[r²SCAN+rVV10] Cs₂PtS₂ (No. 71): calculated density = 6.14 g/cm³, energy above the convex hull of competing phases = -88 meV/atom, E_coh = 3.89 eV/atom
[r2SCAN] Y₃Cu₄Sn₄ (No. 71): calculated density = 7.31 g/cm³, energy above the convex hull of competing phases = -16 meV/atom, E_coh = 4.29 eV/atom, DOS at the Fermi level = 0.19 per eV per atom
[r²SCAN+U+rVV10] MnHfCl₆ (No. 148): average volume per atom = 24 Å³ per atom
[r2SCAN] Ba₃CoH₅ (No. 140): average volume per atom = 18 Å³ per atom
[r²SCAN+U] EuAl₂Si₂ (No. 164): energy of the trivalent state relative to the divalent state = 0.79 eV per ion, volumetric shrinkage −ΔV/V on valence change from 2+ to 3+ = 6.7 %
[r²SCAN+rVV10] Na2HfCl6 (P21/c): ΔHf = -2.2 eV/atom; vs measured: Na2HfCl6 (phase not stated): formation enthalpy = -1857 kJ/mol, or -2.139 eV/atom (298 K)
[r²SCAN+rVV10] Li₂ReI₆ (No. 189): magnetization M = 0.0 μ_B/atom
[r2SCAN] MnAsO4 (I41md): average volume per atom = 10 Å³ per atom; vs measured: MnAsO4 (P21/c): volume = 11.89 Å³/atom (293 K, diffraction)
[r²SCAN+U] Sm₂MnVO₆ (No. 14): average volume per atom = 12 Å³ per atom
[r²SCAN+rVV10] Ba₃Sb₂Te₆ (No. 2): ΔHf = -1.1 eV/atom
[r²SCAN+D4] ZrNCl (P3m1): calculated density = 4.11 g/cm³, energy above the convex hull of competing phases = 270 meV/atom
[r²SCAN+U] Cd3Ga12V2O24 (P1) (remark: the magnetic order is undecided): largest atom-resolved magnetic moment = 1.51 μ_B, magnetization = 0.00 T, ferromagnetic stabilization energy relative to the lowest competing magnetic order = 0.0 meV per magnetic atom